When Ge$_3$SbO$_4$F$_3$ [#1] is calculated with HSE (remark: doubtful: it includes the strain energy of another functional's geometry), the formation energy is -1.53 eV per atom.
When Ti$_3$Al (trititanium aluminide) [#223] is calculated with r²SCAN, the formation energy is -0.23 eV per atom. In the lab, Ti3Al (P63/mmc) shows a formation enthalpy of -100 kJ/mol.